Calculated properties

monoclinic SnF2, interstitial H by r2SCAN+rVV10, against HSE06's band edges → trap depth of the deepest defect level, relative to the nearest band edge 1.77 eV, donor ionization energy ΔED from the conduction band edge 1.77 eV, acceptor CTL w.r.t. VBM 2.01 eV, formation energy of interstitial H⁺ with the Fermi level at the valence band maximum -0.38 eV
AlHg2CuS4 in I-4, No. 82 by r2SCAN → energy separation to the next conduction band at the CBM 1.76 eV, minimum VB1–VB2 splitting over states near the VBM 0.00 eV, mh* along the lightest direction 1.14 m_0, mh* along the heaviest direction 1.25 m_0, energy separation between the VBM and the opposite-spin valence band edge 0.00 eV, vertical energy spacing from the valence band edge to the next band below 0.00 eV
SnTiO4 in P2/c, No. 13, (021)-oriented surface by r2SCAN → surface formation energy 1.3 J/m²
MnCo3Si4 in R3, pH: 7 by a Pourbaix diagram (r2SCAN, with tabulated energies of ions and oxides) → aqueous decomposition free energy ΔG_pbx at 1.23 V and pH 7 5.73 eV per atom, fraction of non-O, non-H atoms dissolved or released as gas at pH 7 and 1.23 V 50 %, Pilling–Bedworth ratio for the O-containing solids formed at pH 7 and 1.23 V 1.3
CaIr2GaGe in I4mm by r2SCAN → cell volume per atom 18 Å^3/atom
Ti3Si in P4_2/n, No. 86 by r2SCAN → E_f -0.5 eV per atom
Ti8O13 in R-3, No. 148 by a search for hops corrected in HSE06 (with a learned potential, which alone relaxed some or all structures) → HSE06 migration barrier of interstitial Cu along the lowest-energy path 0.83 eV
BiLi in P4/mmm, No. 123 by RPA on RPBE's orbitals, for r2SCAN's lowest face → RPA surface energy 0.42 J/m²
CuPt-ordered Ga0.5Al0.5As by r2SCAN → calculated dE_g/d ln V -6.13 eV, hydrostatic pressure coefficient of Eg 82.6 meV per GPa, calculated derivative of the smallest direct bandgap with respect to ln V -6.13 eV
OsPS in P2_1/c, No. 14 by r2SCAN+rVV10 → cell volume per atom 15 Å^3/atom
Fe10LuSi2 in Immm, No. 71 by r2SCAN → E_f -0.2 eV per atom
CoRu3In in Cm, (100) surface by r2SCAN → H adsorption energy (r2SCAN) -0.40 eV, N adsorption energy (r2SCAN) -1.02 eV, r2SCAN-calculated ΔΔE_ads(H − N) 0.623 eV